Calculated properties

formula & space group & case & method & remark & result & experiment \\
\hline
CTGS (Ca3Ga3TaSi2O14) & P321, No. 150 & - & vdW-DF3-opt2 & - & formation energy per atom -2.83 eV atom⁻¹ & - \\
vacancy-ordered double perovskite Rb2SnBr6 & Fm-3m & on the r2SCAN+rVV10 structure & G0W0@r2SCAN, plus r2SCAN's shift by spin-orbit coupling & - & computed smallest valence-to-conduction band separation at the same k-point 3.42 eV & - \\
AlB2-type chromium diboride & - & - & r2SCAN+rVV10 & - & E_coh 5.81 eV atom⁻¹ & - \\
epsilon-iron monosilicide & P213, No. 198 & - & revPBE & - & computed smallest valence-to-conduction band separation at the same k-point 0.18 eV & smallest direct gap = 0.08 eV (single crystal, 4.2 K, infrared reflectivity and THz spectroscopy) \\
iron oxychloride (FeOCl) & Pmmn, No. 59 & - & B3LYP & it relaxed far from the starting structure & m_spin(Fe) 3.87 Bohr magnetons & - \\
YNiSi3 & Cmmm, No. 65 & - & vdW-DF2 & - & formation energy per atom -0.44 eV atom⁻¹ & - \\
Mg2Si & Fm-3m & - & B3LYP & - & zone-center TO phonon frequency 264 cm⁻¹ & zone-centre TO phonon = 278 cm⁻¹ (infrared absorption maximum) \\
cubic Laves phase SmRh2 & - & - & optB88-vdW & - & formation energy per atom -0.73 eV atom⁻¹ & formation enthalpy = -197 kJ/mol (by direct synthesis calorimetry) \\